Simulation summary

Formula & Space group & Case & Method & Remark & Result & lab value \\
\hline
D019 Co$_3$Mo & - & - & r²SCAN & - & unit-cell parameter a 5.047 Å; c 4.113 Å & a = 5.125, c = 4.113 Å (quoted from experiment) \\
F$_6$MgSn & R-3 & - & r²SCAN+SOC & doubtful: it includes the strain energy of another functional's geometry & ΔE$_f$ -3.2 eV per atom & - \\
AgCRuSc$_2$ & P4/mmm & Si incorporated on the C sublattice (Si$_\text{C}$), 1 in 6 & r²SCAN & - & unit-cell parameter a 4.652 Å; c 3.942 Å; average distance from the dopant site to its 2 nearest neighbors 2.233 Å; per-atom volume change ΔV/V$_0$ 5.176 % & - \\
SrPd5Bi2 & Immm & (001) surface, 5.7 Å film & r²SCAN+SOC & - & work function φ 4.2 eV & - \\
CN$_2$OZr$_4$ & Cmmm & - & HSE & - & average DOS within approximately ±0.4 eV of the Fermi level 0.221 states/eV per atom; G$_{Hill}$ 147.5 GPa; VRH-averaged elastic modulus E 367.5 GPa; max. Γ phonon freq. (computed cell) 692.6 1/cm; E$_{mix}$ (ref. Zr$_4$C$_3$O and Zr$_4$N$_3$O, both Cmmm) -43.67 meV per atom; Poisson's ratio ν$_H$ in the Hill approximation 0.245 & - \\
AgAs$_2$CuGa$_4$Te$_4$ & C222 & - & HSEsol & - & computed energy gap 0.6 eV & - \\
Bi$_2$In$_6$Ni & P-62m & - & HISS & - & computed energy gap 0.0 eV & - \\
Sn$_9$SrY$_2$ & P4/mmm & Al incorporated on the Sn sublattice (Al$_\text{Sn}$) (site 1 of 4), 1 in 18 & HSEsol & - & average DOS within approximately ±0.4 eV of the Fermi level 0.394 states/eV per atom & - \\
Cd$_2$MgSe$_6$Zn$_3$ & Cm & neutral antisite Zn on the Cd sublattice (Zn$_\text{Cd}$) (site 1 of 2), 36-atom cell & RS-DDH & - & computed largest energy gap near the Fermi level 2.381 eV; computed energy of the lowest unoccupied state relative to the highest occupied state 2.381 eV & - \\
BiK$_3$O$_9$Ta$_2$ & P-3m1 & Zr incorporated on the Ta sublattice (Zr$_\text{Ta}$), 1 in 4 & DD-RSH-CAM & doubtful & total spin magnetic moment of the cell 1 μB & - \\
Sc4Mo4B5C & P1 & - & r²SCAN+D3(BJ) & doubtful: it includes the strain energy of another functional's geometry & ΔE$_f$ -0.3 eV per atom & - \\
ScPt4Al3 & R-3m & - & MACE-MPA-0 (machine-learned potential) & without LO-TO splitting & highest-frequency Γ mode without LO–TO splitting 372 1/cm & - \\
ordered W$_{0.5}$Mo$_{0.5}$S$_2$ & - & 2D form & HSEsol & - & computed largest energy gap near the Fermi level 2.279 eV; computed energy of the lowest unoccupied state relative to the highest occupied state 2.279 eV & - \\
CuC$_4$NH$_3$I & P-1 & - & r²SCAN+rVV10 & - & computed largest energy gap near the Fermi level 0.900 eV; computed energy of the lowest unoccupied state relative to the highest occupied state 0.900 eV & optical gap 2.28 eV (powder, diffuse reflectance) \\
AgLaO & P4/nmm & Mn incorporated on the Ag sublattice (Mn$_\text{Ag}$), 1 in 8 & GGA-PBEsol & doubtful: the moment doesn't fit the electron count, so bands are partly filled on this k-mesh & computed energy of the lowest unoccupied state relative to the highest occupied state 0.000 eV & - \\
RhPt2Ga2 & P-3m1 & - & r²SCAN & - & unit-cell parameter a 4.138 Å; c 5.200 Å & - \\
AgAl & I4mm & - & r²SCAN & - & average DOS within approximately ±0.4 eV of the Fermi level 0.344 states/eV per atom & - \\
Sc2AsTe & R-3m & - & MS-B86bl & doubtful: it includes the strain energy of another functional's geometry & ΔE$_f$ -1.4 eV per atom & - \\
LiCaBi & Pnma & (100) surface, 15.4 Å film & HSE12s & - & E$_{vac}$ − E$_{CBM}$ 2.8 eV & - \\
PdSc$_2$Zn$_5$ & P2$_1$/m & - & GGA-PBEsol & - & unit-cell parameter a 3.497 Å; lattice parameter b 8.983 Å; c 8.508 Å & - \\
Pd$_2$Pt$_9$Ti & P4/mmm & Ag incorporated on the Pd sublattice (Ag$_\text{Pd}$), 1 in 4 & HSE & - & substitution energy E$_{sub}$ 0.2 eV & - \\
ordered LiBa$_{0.5}$Sr$_{0.5}$Sb & P-3m1 & neutral antisite Sr on the Ba sublattice (Sr$_\text{Ba}$), 24-atom cell, from the pure elements & PET-OMat-S (machine-learned potential) & - & defect formation energy 0.1 eV & - \\
NaCl-type ScSe & - & Nb incorporated on the Sc sublattice (Nb$_\text{Sc}$), 1 in 16 & r²SCAN+SOC & - & average DOS within approximately ±0.4 eV of the Fermi level 0.595 states/eV per atom & - \\
HgMnSe$_2$ & R-3m & (11-20) facet, 6.7 Å film & HSE & - & net spin moment 0.8 μB per atom & - \\
Pd$_5$Rh & P4/mmm & (110) facet, 7.7 Å film & vdW-DF-cx & - & computed energy gap 0.0 eV & - \\
Ti4Mo3 & R-3m & - & GGA-PBEsol & without LO-TO splitting & highest-frequency Γ mode without LO–TO splitting 240 1/cm & - \\
ordered K$_{0.6}$Na$_{0.4}$I & Immm & - & GAM & doubtful: it includes the strain energy of another functional's geometry & ΔE$_f$ -1.4 eV per atom & - \\
Cd$_4$Mg$_3$S$_4$Se$_3$ & P1 & Bi incorporated on the S sublattice (Bi$_\text{S}$) (next to 1 Cd and 3 Mg), 1 in 8 & r²SCAN & - & substitution energy E$_{sub}$ 4.0 eV & - \\
Al$_3$CoIrRh & P4mm & (110) facet, 8.3 Å film & GGA-PBEsol & - & net spin moment 0.0 μB per atom & - \\
AgPd$_5$ & P4/mmm & (101) facet, 10.7 Å film & r²SCAN+SOC & - & average DOS within approximately ±0.2 eV of the Fermi level 1.530 states/eV per atom & - \\
RhCoAl2 & Fm-3m & Ga substituting for Co, 1 in 8 & mBEEF & doubtful: it includes the strain energy of another functional's geometry & substitution energy E$_{sub}$ 2.4 eV & - \\
CoAg2Cu & P3m1 & - & MACE-MPA-0 (machine-learned potential) & - & ΔE$_f$ 0.2 eV per atom & - \\